First-principles data

* Mg5 Ti3 (space group Pmmm), lattice parameters set to Ti3In5 values: HSE06 hybrid DFT lowest optical-branch frequency at the BZ center (negative for an imaginary mode) 151.2 cm⁻¹
* potassium hexafluoroplatinate(IV) (space group Fm-3m): vdW-DF2 formation energy per atom -2.45 eV per atom [experimental value: K2PtF6 (P-3m1): formation enthalpy = -2055 kJ/mol (at 298 K, by solution calorimetry)]
* Ag2 Cu6 Ir1 Pt1 (space group Pm): r2SCAN meta-GGA density 12.15 g/cm3, mean nearest-neighbour distance 2.584 Å, lattice constant a 4.691 Å, cell length b 2.679 Å, unit cell dimension c 10.82 Å, conventional unit cell angle β 98.50 degrees
* Lu1 S1 Si1 (space group P4/nmm): r2SCAN meta-GGA atomic volume 18.9 Å³ per atom
* LuNbO4 (space group C2/c), on the lattice of BiNbO4: r2SCAN meta-GGA calculated energy gap 4.04 eV
* C2 Mg1 Sb1 V4 (space group P-6m2): PBEsol+DMFT calculated energy gap 0.00 eV
* Al5 As2 Sb3 (space group Cm): r2SCAN meta-GGA density 4.047 g/cm3, mean nearest-neighbour distance 2.548 Å, lattice constant a 13.99 Å, cell length b 4.228 Å, unit cell dimension c 10.36 Å, conventional unit cell angle β 119.5 degrees
* As1 Be1 Ge1 P1 (space group Cc): TPSS hole conductivity effective mass (directional harmonic mean) 0.229 m0
* CaFeOS (space group P21): PBEsol+DMFT calculated energy gap 2.27 eV [experimental value: CaFeOS (polar hexagonal layered, CaZnOS type, P63mc): band gap = 1.43 eV (powder, diffuse reflectance UV-visible spectroscopy)]
* Mo1 S5 Se3 W3 (space group P3m1), ε_[11-20] = +1.6%, uniaxial: HSE06+D3(BJ) calculated energy gap 0.92 eV
* magnesium indium selenide (space group P-42m): r2SCAN meta-GGA atomic volume 28.7 Å³ per atom
* As1 Sb3 Se2 Y6 (space group C2): optB88-vdW DOS within ~0.4 eV of EF 0.326 states/eV per atom
* Se7 Si5 (space group C2/m): DFT (PBEsol) DOS within ~0.4 eV of EF 0.298 states/eV per atom, Hill shear modulus 23.73 GPa, Hill-averaged Young's modulus 58.08 GPa, ν_VRH 0.224, polycrystalline longitudinal sound velocity 3.775 km/s, isotropic aggregate VS 2.253 km/s
* F6 N1 O2 Pt1 (space group Cmmm), under 1.5 GPa pressure: HSE06+D3(BJ) atomic volume 12.6 Å³ per atom
* ilmenite-type ZnSnO3 (space group R-3): SevenNet-l3i5 (machine-learned potential) (remark: without LO-TO splitting) highest-frequency Γ mode without LO–TO splitting 588 cm⁻¹
* Mg2 Sn2 Sr1 (space group I4/mmm): r2SCAN meta-GGA lowest optical-branch frequency at the BZ center (negative for an imaginary mode) 39.29 cm⁻¹
* Cr1 Pd2 Pt8 W1 (space group Fmmm): PBEsol+DMFT calculated energy gap 0.00 eV
* Ag1 Ga1 Zr1 (space group I4mm): r2SCAN+D3(BJ)-ATM basal-plane ρλ 13.96 10⁻¹⁶ Ω m², ρ × λ parallel to the c axis 24.20 10⁻¹⁶ Ω m²
* Li1 S2 Y1 (space group I4_1/amd): r2SCAN meta-GGA lowest optical-branch frequency at the BZ center (negative for an imaginary mode) 108.3 cm⁻¹, average ε∞ 5.439, static refractive index n(0) averaged over directions 2.332, birefringence (ne − no) -0.046
* Hf1 Ni1 Ru1 Sc1 (space group F-43m): HISS+SOC calculated energy gap 0.00 eV
* Ag1 Ca1 Cu1 Si2 (space group I-4m2), under 1.5 GPa pressure: PET-MAD-S 1.6 (machine-learned potential) atomic volume 17.3 Å³ per atom
* VPd2Ni (space group P4/mmm): r2SCAN meta-GGA DOS within ~0.2 eV of EF 1.222 states/eV per atom, average vF 3.184 10⁵ m/s
* Ag3 Li1 Pd4 Zr4 (space group Imm2): r2SCAN meta-GGA calculated energy gap 0.00 eV
* zincblende zinc telluride, ε_[111] = +1.6%, uniaxial: r2SCAN meta-GGA static k value 10.6 [experimental value: unstrained ZnTe (sphalerite, F-43m): static permittivity = 9.67]